| crystal | symmetry | case | experimental value | method | result |
|---|---|---|---|---|---|
| ordered Sc0.5Al0.5N | P4/mmm, #123 | +1% biaxial strain in the (001) plane | - | WC | atomic volume 10.1 Å^3/atom |
| ordered Hg0.25Zn0.75S | P3m1, #156 | +1% biaxial strain in the (10-10) plane | - | PBEsol | c lattice constant 12.96 Å; crystallographic density Dx 5.217 g/cm^3; mean NN distance 2.354 Å; shortest bond length from Hg to its first coordination sphere 2.510 Å; first-shell Hg bond distance (max.) 2.518 Å; εzz (z normal to the (10-10) plane) -0.947 % |
| RuS2 | Pnnm | - | RuS2 (Pa-3): volume = 14.72 Å³/atom (diffraction) | revPBE | atomic volume 15.9 Å^3/atom |
| TaNbN2 | Amm2 | +0.5% uniaxial strain along [100] | - | r²SCAN | atomic volume 10.7 Å^3/atom |